Computed values

With r²SCAN+rVV10, we obtain for rhombohedral RuIr<sub>3</sub>Sb<sub>3</sub>Te<sub>2</sub>S<sub>3</sub> (space group R3, no. 146) a volumetric mass density of 9.90 g/cc and a cohesion energy of 4.79 eV atom⁻¹.

Calculations on tetragonal LiBS<sub>2</sub> (space group I-42d, no. 122) with HSE06 yield a magnetization M of 0.00 Bohr magnetons per atom.

Calculations on monoclinic AgCu<sub>2</sub>O<sub>4</sub> (space group C2/m, no. 12) with r²SCAN yield an average volume per atom of 11.2 Å^3/atom.

With HSE06, we obtain for tetragonal Bi<sub>3</sub>GaMo<sub>2</sub>O<sub>12</sub> (space group P-4, no. 81) a calculated smallest direct gap of 3.64 eV.

Calculations on hexagonal Rb<sub>5</sub>AgP<sub>2</sub> (space group P6<sub>3</sub>/mmc, no. 194) with HSE06 yield a calculated smallest direct gap of 1.09 eV and a calculated band-gap energy (incl. SOC) of 0.87 eV.

With r²SCAN+rVV10, we obtain for tetragonal ScTe (space group P4/nmm, no. 129) an average volume per atom of 25.1 Å^3/atom. In the lab, ScTe (P63/mmc) shows a volume of 24.71 Å³/atom (293 K, diffraction).

With r²SCAN, we obtain for hexagonal AlTa<sub>2</sub>N<sub>3</sub> (space group P6<sub>3</sub>/mmc, no. 194) a rigidity modulus of 252 GPa and an elastic modulus of 604 GPa.

With r²SCAN, we obtain for monoclinic Pb<sub>3</sub>TiO<sub>5</sub> (space group P2<sub>1</sub>, no. 4) a formation energy of -1.94 eV atom⁻¹.

Calculations on a (001) slab of monoclinic CuGeAsTe (space group P2/m, no. 10) with the study of adsorption in HSE06+D4 (starting from r²SCAN+rVV10's structures) yield an E<sub>ads</sub> of COOH (HSE06+D4) of -1.32 eV, an E<sub>ads</sub> of HCOO (HSE06+D4) of -0.69 eV and an adsorption energy of COOH relative to that of HCOO at the HSE06-D4 level of -0.63 eV.

With r²SCAN, we obtain for a (001) slab of orthorhombic K<sub>3</sub>TiS<sub>3</sub> (space group Cmce, no. 64) a surface formation energy of 0.21 J/m².

With r²SCAN+U, we obtain for triclinic Sc<sub>7</sub>V<sub>9</sub>O<sub>24</sub> (space group P1, no. 1) an average volume per atom of 11.1 Å^3/atom.

Calculations on Ge3Sb2O9 (space group P63/m) with HSEsol yield a magnetization M of 0.00 Bohr magnetons per atom.

Calculations on GeSiB5 (space group C2) with PBEsol yield an average volume per atom of 10.7 Å^3/atom.

With r²SCAN+rVV10, we obtain for monoclinic Li<sub>3</sub>TaSe<sub>4</sub> (space group C2/c, no. 15) a magnetization M of 0.00 Bohr magnetons per atom.

Calculations on Mn6Fe16Ge7 (space group Fm-3m) with r²SCAN yield an average volume per atom of 13.6 Å^3/atom.

Calculations on a (103) slab of inverse spinel CuGa<sub>2</sub>O<sub>4</sub> (space group Imma, no. 74) with r²SCAN yield a surface formation energy of 1.38 J/m².